Calculated properties

[HSE06 hybrid DFT] BaS2 in C2/c: calculated band gap = 2.7 eV [lab value: BaS2 (C2/c): band gap = 2.72 eV (nanostructure, diffuse reflectance)]
[r2SCAN meta-GGA] Ca2Cu2Sn in Cmmm, #65: calculated band gap = 0.0 eV
[HSE06 hybrid DFT] Ba2P7Cl in P21/m, #11: calculated band gap = 2.2 eV
[HSE06 hybrid DFT] SrP in P-62m, #189: calculated band gap = 1.1 eV
[r²SCAN+rVV10] Ga2SiS in I-42d, #122: calculated band gap = 1.7 eV
[HSE06 hybrid DFT] RbLiCdTe2 in I-4m2, #119: calculated band gap = 2.3 eV
[HSE06 hybrid DFT] ordered Mg0.5Cd0.5Se in P-4m2, #115: calculated band gap = 2.5 eV
[HSE06 hybrid DFT] K2HgGeTe4 in I-42m, #121: calculated band gap = 0.9 eV